Simulation summary

DFT (PBEsol) predicts that wurtzite InAs (P63mc) has a volume of 28.2 Å³ per atom. When InAs (F-43m) is measured, the volume is 27.79 Å³/atom (diffraction). PET-MAD-S 1.6 (machine-learned potential) gives zircon-type ZrSiO4 (-1.5% uniaxial strain along [110]) a volume of 10.9 Å³ per atom. Experimentally, unstrained ZrSiO4 (I41/amd) has a volume of 10.94 Å³/atom (diffraction). MACE-MPA-0 (machine-learned potential) gives Sn2CuAu (P-6m2, #187) (+0.8% biaxial strain in the (0001) plane) a volume of 21.8 Å³ per atom. MACE-MPA-0 (machine-learned potential) predicts that Co3Ta (R-3m, #166) (at 5 GPa) has a volume of 11.9 Å³ per atom. As measured, Co3Ta (R-3m) at ambient pressure has a volume of 12.21 Å³/atom (diffraction). DFT (PBEsol) predicts that CuSbF4 (Cmmm) (at 6 GPa) has a volume of 13.6 Å³ per atom. PET-OMAD-S+D3(BJ) (machine-learned potential) gives AlGa5P2As4 (R3, #146) a volume of 21.2 Å³ per atom. GFN1-xTB (tight binding) predicts that ordered Ga0.75Al0.25P (Cm, #8) (+2% biaxial strain in the (010) plane) has a volume of 22.8 Å³ per atom. DFT-LDA predicts that Cu7Ag2NiPt2 (Pmm2, #25) has a volume of 12.4 Å³ per atom. DFT (PBE) gives Mg8S4Se3Te (P3m1) (+1.5% biaxial strain in the (0001) plane) a volume of 26.2 Å³ per atom. PET-MAD-S 1.6 (machine-learned potential) predicts that In5AlP2As4 (Pm) (-0.8% biaxial strain in the (001) plane) has a volume of 26.2 Å³ per atom. DFT (PBEsol) predicts that Sb2O3 (Pccn) has a volume of 16.3 Å³ per atom. Experimentally, it has a volume of 16.56 Å³/atom (diffraction). PBE+U gives ilmenite NiTiO3 (R-3) a volume of 10.4 Å³ per atom. In experiments on it, the volume is 10.08 Å³/atom (diffraction). PET-OMat-S (machine-learned potential) predicts that Cr2WMoN4 (Cm) (-2.4% biaxial strain in the (100) plane) has a volume of 8.9 Å³ per atom. DFT (PBE) gives Ti2Ba2N3F3 (Cm, #8) a volume of 15.2 Å³ per atom. DFT (PBEsol) gives CdHg2Te3 (Imm2) (-1.2% biaxial strain in the (001) plane) a volume of 34.2 Å³ per atom. MACE-MPA-0 (machine-learned potential) predicts that AuCoNbY (Amm2, #38) has a volume of 19.1 Å³ per atom. rigid-ion Morse (force field) predicts that monoclinic zirconium(IV) oxide (P21/c, #14) (+3% biaxial strain in the (001) plane) has a volume of 12.2 Å³ per atom. Measurements on unstrained ZrO2 (P21/c) find a volume of 11.70 Å³/atom (diffraction). PET-MAD-S 1.6 (machine-learned potential) predicts that MgSrSe2 (R-3m, #166) has a volume of 25.3 Å³ per atom. DFT (r2SCAN) predicts that delafossite CuLaO2 (R-3m, #166) has a volume of 18.1 Å³ per atom. As measured, it has a volume of 18.10 Å³/atom (diffraction). PET-OMAD-S+D3(BJ) (machine-learned potential) predicts that ZrTiI8 (P2) has a volume of 34.0 Å³ per atom. MACE-MPA-0 (machine-learned potential) predicts that elpasolite caesium lithium yttrium chloride (-1% biaxial strain in the (110) plane) has a volume of 29.8 Å³ per atom. In the lab, unstrained Cs2LiYCl6 (Fm-3m) shows a volume of 28.82 Å³/atom (diffraction). DFT (PBE) gives zinc-blende copper monochloride a volume of 20.1 Å³ per atom. In the lab, CuCl (F-43m) shows a volume of 19.90 Å³/atom (diffraction). DFT (PBEsol) gives ThCr2Si2-type LaCo2P2 (I4/mmm) (+1% biaxial strain in the (110) plane) a volume of 15.5 Å³ per atom. vdW-DF predicts that ReO2 (P42/mnm) has a volume of 11.2 Å³ per atom. As measured, ReO2 (Pbcn) has a volume of 10.41 Å³/atom (diffraction).